First-principles data

| formula | space group | system | expt. | functional | remark | work function Φ [eV] |
|---|---|---|---|---|---|---|
| hexagonal LaRu$_{3}$SiSb (11$\bar{2}$0) surface | P$\bar{6}$m2 | 8.6 Å slab | - | PBEsol | - | 4.04 |
| AgAuSSe | R3m | (11-20) surface, 4.0 Å film | - | PW91 | - | 5.67 |
| hexagonal Fe-Pd compound FePd (10$\bar{1}$0) surface | P6$_{3}$/mmc | 4.6 Å slab | - | PBE | - | 4.45 |
| tetragonal TaSiAs (100) surface | P4/nmm | 8.7 Å slab | - | LDA | - | 4.83 |
| tetragonal HfSiTe (100) surface | P4/nmm | 3.7 Å slab | - | r²SCAN | - | 4.43 |
| orthorhombic CoCuGeSi (010) surface | Pmn2$_{1}$ | 5.6 Å slab | - | PBE | - | 4.82 |
| tetragonal Ta-W-Ru compound Ta$_{2}$WRu (110) surface | P4/mmm | 9.0 Å slab | - | PBEsol | - | 4.76 |
| hcp Y | P63/mmc | (0001) surface, 8.4 Å film | Y (hcp, P63/mmc): work function 3.1 eV (polycrystal) | LDA | - | 3.62 |
| costibite (CoSbS) | - | (010) surface plane, 9.7 Å slab | - | r²SCAN | - | 4.40 |
| GeYSbTe$_{4}$ | - | neutral Sb antisite on the Y site in a sheet, 28 atoms per supercell | - | rVV10 | doubtful | 4.13 |
| hcp La (10$\bar{1}$0) surface | - | 12.7 Å slab | La (A3 (hexagonal), P63/mmc): work function 3.3 eV (thermionic emission) | revPBE+D3(BJ) | - | 2.90 |
| tetragonal Al-Sn compound Al$_{3}$Sn (100) surface | I4/mmm | 6.4 Å slab | - | r²SCAN | - | 4.28 |
| graphite (C) | P6$_{3}$/mmc | two-dimensional structure, number of layers: 1 | C (graphene, P63/mmc): work function 4.5 eV (monolayer, UPS) | PBE | doubtful | 4.14 |
| tetragonal NaYZnN$_{2}$ (sodium yttrium zinc nitride) | I4mm | (100) surface plane, 7.1 Å slab | - | PBE | - | 2.94 |
| PtSe$_{2}$ (platinum selenide) | - | Bi dopant on a Pt site in a sheet, 14.3% Bi doping | - | PBE | - | 4.98 |
| hexagonal La-Sc compound La$_{3}$Sc (0001) surface | P6$_{3}$/mmc | 14.2 Å slab | - | PBE | - | 3.31 |